Calculated properties

orthorhombic TlMnCl₃ (thallium manganese chloride) (Pnma), (010) surface plane, 5.6-Å-thick slab by HSE06 hybrid DFT → surface energy 0.17 J/m²
tetragonal V-Ga compound VGa₃(100) surface (I4/mmm), 3.7-Å-thick slab by DFT (PBEsol) → magnetic moment 0.43 μB per atom
tetragonal ZrO₂ (zirconium oxide) (P4₂/nmc), Au_Zr center, site fraction 1/16 by PET-OMat-S (machine-learned potential) → substitution energy 11.70 eV
Rh2NiAl3 (P4/mmm), neutral Al vacancy (8-fold site), 24-atom cell by HSE12s → density of states within about 0.4 eV of the Fermi level 0.241 states/eV per atom
orthorhombic Sr₃LaTaAl₃O₁₂ (Amm2) by HISS → density of states within about 0.4 eV of the Fermi level 0.290 states/eV per atom
orthorhombic V-Ir compound V₃Ir₅ (Amm2) by DFT (PBEsol) → elastic Debye temperature 444.9 K
TiVO3 (P1), Pt substituting for Ti (site 3 of 4), 1 in 8 by r2SCAN meta-GGA (remark: not the ground state; doubtful: two programs disagree under PBEsol) → net spin moment of the cell 18 μB
tetragonal Fe-Pd compound FePd₃ (I4/mmm), Mo_Fe center, site fraction 1/8 by r2SCAN meta-GGA → density of states within about 0.4 eV of the Fermi level 0.675 states/eV per atom, spin polarisation near the Fermi level -28.28 %, net spin moment of the cell 28.74 μB, largest spin moment on one atom 3.568 μB
orthorhombic HfTiSiGeO₈ (Imm2) by DFT (PBEsol) → hole mass (harmonic mean over directions) 1.677 m_e, highest zone-centre vibration of the computed cell 859.4 cm⁻¹
tetragonal Ag-In compound AgIn₅ (P4/mmm) by SevenNet-l3i5 (machine-learned potential) → formation energy 0.00 eV per atom
HfMn2 (P63/mmc) by OFR2 → density of states within about 0.4 eV of the Fermi level 1.036 states/eV per atom, spin polarisation near the Fermi level 26.29 %, largest spin moment on one atom 1.393 μB
Ni6V6O19Cl2 (P1), far pair by r2SCAN meta-GGA (remark: doubtful) → shortest distance between the two Cl atoms 4.654 Å
tetragonal Mg-Zn compound Mg₅Zn₄(100) surface (I4/mmm), 17.5-Å-thick slab by DFT (PBEsol) → work function 3.62 eV
triclinic In₄N₂PAs (P1), S_N center (site 1 of 2), site fraction 1/8 by OFR2 (remark: doubtful: it includes the strain energy of another functional's geometry) → substitution energy -1.97 eV
rhombohedral La₂PTe (R3̄m), V_P⁰ center, 28-atom supercell by r2SCAN+SOC → density of states within about 0.4 eV of the Fermi level 0.473 states/eV per atom
tetragonal Y-Ir-In-Ga compound YIrInGa₄ (P4/mmm), V_Ir⁰ center, 28-atom supercell, referenced to the pure elements by MACE-MPA-0 (machine-learned potential) → formation energy 2.57 eV
rhombohedral ZnGeN₂(112̄0) surface (R3m), 8.0-Å-thick slab by DFT (PBEsol) → computed smallest direct gap 0.406 eV; vs measured: bulk ZnGeN2 (Pna21): band gap = 3.2 eV (powder, diffuse reflectance at room temperature)
tetragonal HoMn₂Si₂ (holmium manganese silicide) (I4/mmm) by HSE06 hybrid DFT → density of states within about 0.4 eV of the Fermi level 0.256 states/eV per atom, spin polarisation near the Fermi level -27.46 %, largest spin moment on one atom 3.983 μB
orthorhombic La₂Au₄Ga₃Si (lanthanum gold gallium silicide) (C222), Cd_Au center (site 1 of 3), site fraction 1/12 by HISS → density of states within about 0.4 eV of the Fermi level 0.363 states/eV per atom
Ta3Cr (P4/mmm), (110) surface, 4.5 Å film by DFT (PBEsol) → work function 4.63 eV
antiferroelectric NaCN by HSE06 hybrid DFT → computed smallest direct gap 7.078 eV
rhombohedral RbHoS₂ (rubidium holmium sulfide) (R3̄m), (112̄0) surface plane, 4.0-Å-thick slab by DFT (PBEsol) (remark: not the ground state) → electron affinity 4.19 eV
ThCrS3 (Pnma), (001) surface, 11.7 Å film by HISS (remark: not the ground state; doubtful) → electron affinity 3.68 eV
triclinic TlHSnF₆ (P1), V_F⁰ center (site 6 of 6), 36-atom supercell by DD-RSH-CAM (remark: doubtful) → computed widest gap near the Fermi level 4.219 eV